DFT results

formula, symmetry, system, functional, result, lab value
KTaO3, Amm2, -, WC, calculated smallest direct gap 2.789 eV, "KTaO3 (Pm-3m): smallest direct gap 4.35 eV (single crystal, spectroscopic ellipsometry)"
phenacite-type Ge3N4, -, +1% (0001) biaxial strain, PBEsol, calculated smallest direct gap 1.865 eV, -
rock-salt ScN, Fm-3m, +3% biaxial strain in the (001) plane, SevenNet-0 (machine-learned potential), volume 11.9 Å³ per atom, unstrained ScN (Fm-3m): volume 10.94 Å³/atom (diffraction)
ilmenite-type ZnSnO3, -, +0.5% (0001) biaxial strain, PET-OMat-S (machine-learned potential), "energy relative to the unstrained cell 0.542 meV/atom; mean in-plane stress, positive in tension 1.524 GPa", -